Simulation summary

ordered Ge0.2Si0.8C [Imm2, orthorhombic], on the lattice of SnSi4C5
functional: r2SCAN
remark: doubtful
electron effective mass m*: 0.30 m_e

ZnCd2F2Br4 [P4/mmm, tetragonal]
functional: LDA
calculated energy band gap: 1.2 eV

ordered YSc0.5In1.5N3 [C2, monoclinic], +0.8% uniaxial strain along [001]
functional: PBEsol
electron effective mass m*: 0.17 m_e

nevskite (BiSe) [P-3m1, trigonal]
functional: GFN1-xTB (tight binding)
atomic volume: 27 Å^3/atom
experimental value: BiSe (Fm-3m): volume = 26.87 Å³/atom (diffraction)